{"compound": "Al8C3Si3", "space_group": "Cm", "system": "biaxially strained by +2% in the (001) plane", "method": "MACE-MPA-0 (machine-learned potential)", "volume [Å^3/atom]": 15}
{"compound": "BaCaCr2O6 (barium calcium chromium oxide)", "space_group": "P4/mmm", "system": "ferromagnetic configuration", "method": "PBEsol", "volume [Å^3/atom]": 11}
{"compound": "intermetallic TaAl", "space_group": "C2/m", "method": "PET-OMAD-S (machine-learned potential)", "volume [Å^3/atom]": 17}
{"compound": "yttrium monochloride", "space_group": "R-3m", "method": "vdW-DF-C09", "volume [Å^3/atom]": 27}
{"compound": "MgCd2Te3 (magnesium cadmium telluride)", "space_group": "Immm", "method": "PBEsol", "volume [Å^3/atom]": 27}
{"compound": "GeSi5C6", "space_group": "P3m1", "system": "under uniaxial strain of -3% in the [11-20] direction", "method": "PBEsol", "volume [Å^3/atom]": 10}
{"compound": "In2GaAlSb4 (indium gallium aluminum antimonide)", "space_group": "Cm", "method": "PBE", "volume [Å^3/atom]": 33}
{"compound": "RuNbO4 (ruthenium niobium oxide)", "space_group": "Cmmm", "method": "PBE", "volume [Å^3/atom]": 11}
{"compound": "SnSi4C5", "space_group": "R3m", "method": "GFN1-xTB (tight binding)", "volume [Å^3/atom]": 12}
{"compound": "GeSi3O8", "space_group": "C2", "system": "-0.5% uniaxial strain along [010]", "method": "PBEsol", "volume [Å^3/atom]": 15}
{"compound": "Ir4Pd4GeSi7", "space_group": "Pm", "method": "PET-OMat-S (machine-learned potential)", "volume [Å^3/atom]": 15}
{"compound": "Rb2CaH4", "space_group": "I4/mmm", "system": "-2% biaxial strain in the (110) plane", "measured": "unstrained Rb2CaH4 (I4/mmm): volume 21.57 Å³/atom (diffraction)", "method": "PET-MAD-S 1.6 (machine-learned potential)", "volume [Å^3/atom]": 21}
{"compound": "TaNbC2", "space_group": "P4/mmm", "method": "r2SCAN", "volume [Å^3/atom]": 11}
{"compound": "ordered GaSe0.5S0.5", "space_group": "R3m", "system": "under an applied pressure of 1.5 GPa", "method": "PET-OMat-S+D3(BJ) (machine-learned potential)", "volume [Å^3/atom]": 22}
{"compound": "GaSbBN3", "space_group": "P3m1", "method": "PBE", "volume [Å^3/atom]": 11}
{"compound": "Ga6SbBi5", "space_group": "Pmm2", "system": "under uniaxial strain of +1.6% in the [100] direction", "method": "PBEsol", "volume [Å^3/atom]": 31}
{"compound": "Ca4ZnO5 (calcium zinc oxide)", "space_group": "I4/m", "method": "revPBE", "volume [Å^3/atom]": 14}
{"compound": "intermetallic Ta2WMo2", "space_group": "C2/m", "method": "PET-MAD-S 1.6 (machine-learned potential)", "volume [Å^3/atom]": 17}
{"compound": "low quartz (silicon dioxide)", "system": "biaxially strained by +1% in the (0001) plane", "measured": "unstrained SiO2 (P3121): volume 12.62 Å³/atom (diffraction)", "method": "PET-OMat-S+D3(BJ) (machine-learned potential)", "volume [Å^3/atom]": 13}
{"compound": "ordered Ge0.625Si0.375", "space_group": "P3m1", "method": "r2SCAN", "volume [Å^3/atom]": 22}
{"compound": "titanium mononitride", "measured": "volume 9.49 Å³/atom (diffraction)", "method": "PBE", "volume [Å^3/atom]": 10}
{"compound": "Pd3PtGe2Si2", "space_group": "Pm", "system": "under uniaxial strain of -0.5% in the [100] direction", "method": "PBEsol", "volume [Å^3/atom]": 15}
{"compound": "KLaHfSnO6", "space_group": "P4mm", "system": "biaxially strained by +3.6% in the (001) plane", "method": "MACE-MPA-0 (machine-learned potential)", "volume [Å^3/atom]": 15}
{"compound": "intermetallic VZn3", "space_group": "Pm-3m", "system": "biaxially strained by -4.5% in the (001) plane", "measured": "unstrained VZn3 (Pm-3m): volume 14.24 Å³/atom (diffraction)", "method": "PBE", "volume [Å^3/atom]": 13}
{"compound": "ordered Ga0.375Al0.625As", "space_group": "P3m1", "system": "P3m1 ordering, 38% unlike pairs", "method": "PBE", "volume [Å^3/atom]": 24}
{"compound": "YInGaN3 (yttrium indium gallium nitride)", "space_group": "I4mm", "method": "PET-OMat-S (machine-learned potential)", "volume [Å^3/atom]": 13}
{"compound": "delafossite copper(I) aluminate", "space_group": "R-3m", "system": "biaxially strained by -1.2% in the (0001) plane", "measured": "unstrained CuAlO2 (R-3m): volume 10.04 Å³/atom (diffraction)", "method": "LDA", "volume [Å^3/atom]": 9}
{"compound": "GeBi2Sb2Te7", "space_group": "P3m1", "method": "rVV10", "volume [Å^3/atom]": 34}
{"compound": "LaY4P5", "space_group": "R-3m", "method": "r2SCAN", "volume [Å^3/atom]": 24}
{"compound": "WRu", "space_group": "P-6m2", "method": "LDA", "volume [Å^3/atom]": 14}
{"compound": "copper sulphate", "space_group": "F-43m", "measured": "CuSO4 (Pnma): volume 11.30 Å³/atom (diffraction)", "method": "MACE-MPA-0 (machine-learned potential)", "volume [Å^3/atom]": 20}
{"compound": "β-molybdenum monoboride", "space_group": "Cmcm", "measured": "MoB (I41/amd): volume 10.23 Å³/atom (diffraction)", "method": "PBE", "volume [Å^3/atom]": 10}